How well do first-principles methods describe VNi2Al (Fm-3m)?

Lattice constant a
- measured: 5.803 Å (experimental value quoted from da Rocha et al.)
- measured: 5.8 Å
- calculated, r2SCAN: 5.748 Å
- calculated, PBEsol: 5.73 Å

Debye temperature
- measured: 358 K (Heusler)
- calculated, r2SCAN: 451 K

Band gap
- measured: 0 eV (Heusler, a metal, no gap)
- calculated, LAK: 0.00 eV
- calculated, r2SCAN+rVV10: 0.00 eV
- calculated, rSCAN: 0.00 eV
- calculated, vdW-DF-cx: 0.00 eV
- calculated, PBEsol: 0.00 eV
- calculated, LDA: 0.00 eV
- calculated, AM05: 0.00 eV
- calculated, r2SCAN: 0.00 eV
- calculated, HSE06: 0.00 eV
- calculated, PBEsol+DMFT: 0.00 eV
- calculated, OFR2: 0.00 eV
- calculated, LDA (VWN): 0.00 eV
- calculated, PBE: 0.00 eV
- calculated, HSE12s: 0.00 eV